Within r²SCAN, Sr11Ir4O24 (I4_1/a, #88) (300 K) is found to have a lattice thermal conductivity of 1.1 W/m-K, a κ_lat without phonon-isotope scattering of 1.1 W/m-K, a κ_lat (grain size 100 nm) of 0.91 W/m-K, a lattice thermal diffusivity αL of 0.44 mm²/s, a volumetric heat capacity at constant volume of 2.41 MJ/(m³ K) and an anharmonic phonon line width in % of frequency (heat-capacity-weighted average) of 4.8. Within r2SCAN+rVV10, α-germanium selenide (Pnma, #62) (300 K) is found to have a lattice thermal conductivity of 4.7 W/m-K, a κ_lat without phonon-isotope scattering of 4.9 W/m-K, a κ_lat (grain size 100 nm) of 3.5 W/m-K, a lattice thermal diffusivity αL of 2.8 mm²/s, a volumetric heat capacity at constant volume of 1.68 MJ/(m³ K) and an anharmonic phonon line width in % of frequency (heat-capacity-weighted average) of 0.98. Measurements on it find a thermal conductivity of 2.5 W/(m K) (300 K). Within r²SCAN, Sc2O2(SeO3) (P2_1/c, #14) (600 K) is found to have a κ_lat (a axis) of 2.0 W/m-K, a κL,b of 2.3 W/m-K and a phonon thermal conductivity parallel to c of 2.0 W/m-K. InAlN2 (Pna21) (at 600 K) was studied in r²SCAN, where its κ_lat (a axis) equals 19 W/m-K, its κL,b equals 21 W/m-K and its phonon thermal conductivity parallel to c equals 20 W/m-K. Ca2AlGeP (P2_1/m, #11) (600 K) was studied in r²SCAN, where its lattice thermal conductivity equals 1.1 W/m-K, its κ_lat without phonon-isotope scattering equals 1.1 W/m-K, its κ_lat (grain size 100 nm) equals 0.93 W/m-K, its lattice thermal diffusivity αL equals 0.62 mm²/s, its volumetric heat capacity at constant volume equals 1.71 MJ/(m³ K) and its anharmonic phonon line width in % of frequency (heat-capacity-weighted average) equals 7.8. Within r2SCAN+rVV10, YInS3 (P2_1/m, #11) (300 K) is found to have a κ_lat (a axis) of 1.2 W/m-K, a κL,b of 2.4 W/m-K and a phonon thermal conductivity parallel to c of 1.5 W/m-K. Ba3Si6O9N4 (P3, #143) (300 K) was studied in r²SCAN, where its κ_lat (a axis) equals 3.7 W/m-K, its κL,b equals 3.7 W/m-K and its phonon thermal conductivity parallel to c equals 2.6 W/m-K. Within r²SCAN, BaLa2PtO5 (P4/mbm) (at 600 K) is found to have a lattice thermal conductivity of 1.6 W/m-K, a κ_lat without phonon-isotope scattering of 1.6 W/m-K, a κ_lat (grain size 100 nm) of 1.5 W/m-K, a lattice thermal diffusivity αL of 0.63 mm²/s, a volumetric heat capacity at constant volume of 2.51 MJ/(m³ K) and an anharmonic phonon line width in % of frequency (heat-capacity-weighted average) of 7.0. Within r2SCAN+rVV10, Ba2SrIn2As4 (C2/m) (at 600 K) is found to have a lattice thermal conductivity of 0.86 W/m-K, a κ_lat without phonon-isotope scattering of 0.86 W/m-K, a κ_lat (grain size 100 nm) of 0.73 W/m-K, a lattice thermal diffusivity αL of 0.62 mm²/s, a volumetric heat capacity at constant volume of 1.38 MJ/(m³ K) and an anharmonic phonon line width in % of frequency (heat-capacity-weighted average) of 4.9. Within r2SCAN+rVV10, Ca2CdSb2 (Pnma, #62) (300 K) is found to have a lattice thermal conductivity of 0.71 W/m-K, a κ_lat without phonon-isotope scattering of 0.72 W/m-K, a κ_lat (grain size 100 nm) of 0.60 W/m-K, a lattice thermal diffusivity αL of 0.52 mm²/s, a volumetric heat capacity at constant volume of 1.37 MJ/(m³ K) and an anharmonic phonon line width in % of frequency (heat-capacity-weighted average) of 5.5. orthorhombic Y3Ge5 (600 K) was studied in r²SCAN (remark: metallic, and in good metals electrons carry most of the heat; by r2SCAN, their part is 6 W/(m K) at 300 K; the lattice part leaves out scattering by electrons, so may be too high), where its κ_lat (a axis) equals 0.96 W/m-K, its κL,b equals 0.80 W/m-K and its phonon thermal conductivity parallel to c equals 0.78 W/m-K. germanium-III (300 K) was studied in r²SCAN, where its lattice thermal conductivity equals 18 W/m-K, its κ_lat without phonon-isotope scattering equals 18 W/m-K, its κ_lat (grain size 100 nm) equals 5.4 W/m-K, its lattice thermal diffusivity αL equals 9.5 mm²/s, its volumetric heat capacity at constant volume equals 1.85 MJ/(m³ K) and its anharmonic phonon line width in % of frequency (heat-capacity-weighted average) equals 0.58. Measurements on Ge (Fd-3m) find a thermal conductivity of 0.599 W/(cm K) (300 K, high-purity). MgPtTeO6 (P-31c, #163) (300 K) was studied in r²SCAN, where its lattice thermal conductivity equals 17 W/m-K, its κ_lat without phonon-isotope scattering equals 18 W/m-K, its κ_lat (grain size 100 nm) equals 10 W/m-K, its lattice thermal diffusivity αL equals 6.6 mm²/s, its volumetric heat capacity at constant volume equals 2.61 MJ/(m³ K) and its anharmonic phonon line width in % of frequency (heat-capacity-weighted average) equals 0.90. Within r²SCAN, double perovskite lanthanum magnesium titanate (300 K) is found to have a κ_lat (a axis) of 4.7 W/m-K, a κL,b of 3.8 W/m-K and a phonon thermal conductivity parallel to c of 4.7 W/m-K. Y2IrO6 (P21/c) (at 300 K) was studied in r²SCAN, where its κ_lat (a axis) equals 4.0 W/m-K, its κL,b equals 4.8 W/m-K and its phonon thermal conductivity parallel to c equals 2.6 W/m-K. Within r²SCAN, CaBi2O4 (C2/m, #12) (300 K) is found to have a lattice thermal conductivity of 3.7 W/m-K, a κ_lat without phonon-isotope scattering of 3.7 W/m-K, a κ_lat (grain size 100 nm) of 2.9 W/m-K, a lattice thermal diffusivity αL of 1.8 mm²/s, a volumetric heat capacity at constant volume of 2.03 MJ/(m³ K) and an anharmonic phonon line width in % of frequency (heat-capacity-weighted average) of 3.6.